Calculations on face-centered cubic cobalt with WC yield a N(E) within ~0.2 eV of EF of 1.149 states/eV per atom, a Fermi velocity averaged over the Fermi surface of 3.737 10⁵ m/s, a near-EF spin polarization of -73.11 %, a Hill shear modulus of 113.5 GPa, an aggregate Young's modulus Y (VRH) of 294.0 GPa and an elastic stiffness constant C11 of 328.2 GPa. As measured, it has a Young's modulus of 199.7 GPa (β (fcc), 298 K) and a C11 of 225 GPa (298 K). As measured, Co (P63/mmc) has a shear modulus of 76.532 GPa.

With DFT-PBE, we obtain for Pt3Zn3SnSb [Pmm2, no. 25] a cell parameter a of 4.880 Å, a lattice constant b of 6.144 Å, a c-axis length of 4.654 Å, a theoretical density of 12.16 g/cc and a mean NN distance of 2.682 Å.

With MACE-MPA-0 (machine-learned potential), we obtain for TiGeO4 [Pnc2, no. 30] a cell volume per atom of 10.0 Å³/atom.

Calculations on Cu2PtNi [P3m1, no. 156] with SevenNet-0 (machine-learned potential) yield a heat of formation of 0.00 eV/atom.

With SevenNet-l3i5+D3(BJ) (machine-learned potential), we obtain for HfZr2TiO8 [I-42m, no. 121] (+1.5% uniaxial strain along [100]) a strain energy Es of 2.079 meV per atom and a tension-positive uniaxial stress of 4.060 GPa.

Calculations on Li2CuCl3 [P-3m1, no. 164] (at 9 GPa) with PBEsol0 yield a computed lowest direct bandgap of 6.037 eV.

With DFT (LDA), we obtain for AlGa2N3 [P3m1, no. 156] an elastic stiffness constant C33 of 429.9 GPa, an elastic stiffness constant C44 of 98.63 GPa, a Poisson's ratio νH in the Hill approximation of 0.264, an estimated Vickers hardness (empirical correlation) of 17.34 GPa, a longitudinal acoustic velocity (polycrystalline average) of 8.204 km/s and an aggregate shear-wave velocity VS of 4.643 km/s.

Calculations on HfZrN2 [C2/m] (+2.4% biaxial strain in the (010) plane) with DFT-PBEsol yield a longest Zr bond length in the first coordination shell of 2.348 Å and a strain perpendicular to the (010) plane of -1.541 %.

Calculations on 2H-gallium antimonide (-1% biaxial strain in the (0001) plane) with DFT-PBEsol (remark: without LO-TO splitting) yield a top zone-centre optical mode of 227 cm^-1. Measurements on GaSb (F-43m) find a highest zone-centre phonon of 226 cm⁻¹ (by Raman scattering, on a bulk sample).

With DFT-PBE, we obtain for AlTaSi2 [R3m, no. 160] (at 8 GPa) a cell volume per atom of 16.2 Å³/atom.

With DFT-PBE, we obtain for rutile lead dioxide (-0.8% uniaxial strain along [110]) a strain energy Es of 0.627 meV per atom and a tension-positive uniaxial stress of -1.375 GPa.

With PET-OMAD-S (machine-learned potential), we obtain for LiPd [P-6m2, no. 187] (-1.5% biaxial strain in the (10-10) plane) a cell volume per atom of 13.2 Å³/atom. Measurements on unstrained LiPd (P-6m2) find a volume of 13.85 Å³/atom (diffraction).

With DFT-PBE, we obtain for CuSn2 [I4/mmm, no. 139] a N(E) within ~0.2 eV of EF of 0.406 states/eV per atom and a Fermi velocity averaged over the Fermi surface of 9.318 10⁵ m/s.

Calculations on TaSi7C4Ge4 [P3m1] with SevenNet-l3i5 (machine-learned potential) yield a wavenumber of the lowest-lying optical phonon at the Brillouin zone centre (negative if imaginary) of 10.66 cm^-1.

Calculations on Hf2Co3Pt3B2 [P4mm, no. 99] with MACE-MPA-0 (machine-learned potential) yield a heat of formation of -0.53 eV/atom.

With MS2, we obtain for RhPtCu2 [P4/mmm, no. 123] (on the lattice of RhPtAl2) a N(E) within ~0.2 eV of EF of 0.990 states/eV per atom, a Fermi velocity averaged over the Fermi surface of 2.983 10⁵ m/s, a near-EF spin polarization of -35.31 % and a maximum local spin moment of 0.756 Bohr magnetons.

With PET-OMAD-S (machine-learned potential), we obtain for beta-molybdenum disilicide (+0.8% uniaxial strain along [1-100]) a strain energy Es of 0.876 meV per atom and a tension-positive uniaxial stress of 2.608 GPa.

With revPBE, we obtain for InGa4ScN6 [Cm, no. 8] (on the lattice of InGa4AlN6) a computed electronic band gap of 2.02 eV.

Calculations on Rb6ClBr5 [C2/m] (+1% biaxial strain in the (100) plane) with DFT-r2SCAN yield a cell parameter a of 11.53 Å, a lattice constant b of 8.279 Å, a c-axis length of 9.246 Å, a theoretical density of 3.759 g/cc, a mean NN distance of 3.537 Å and a shortest Rb–neighbor distance in the first coordination shell of 3.533 Å.

Calculations on TiCoCuAl [P4mm, no. 99] with DFT-PBEsol (remark: doubtful: it includes the strain energy of another functional's geometry) yield a heat of formation of -0.36 eV/atom.

With rev-vdW-DF2, we obtain for ordered W0.25Mo0.75Te2 [Pm, no. 6] (+3% biaxial strain in the (001) plane) a N(E) within ~0.4 eV of EF of 0.381 states/eV per atom.

With optB88-vdW, we obtain for Zn5S4Se [I-4m2] (+2.4% biaxial strain in the (001) plane, other dimensions held) a harmonic mean of the directional hole effective masses of 0.338 mₑ, a strain energy Es of 10.47 meV per atom and a ⟨σ∥⟩ (tension positive) of 3.209 GPa.

Calculations on KAg2PS4 [I-42m, no. 121] (+3% biaxial strain in the (100) plane) with DFT-PBEsol yield a CBM effective mass of 0.23 mₑ.

With DFT-PBEsol, we obtain for CoFe [Pm-3m, no. 221] a cell parameter a of 2.797 Å, a theoretical density of 8.707 g/cc and a mean NN distance of 2.423 Å. When it is measured, a = 2.856 Å and the density is 8.2 g/cm³ (wairauite).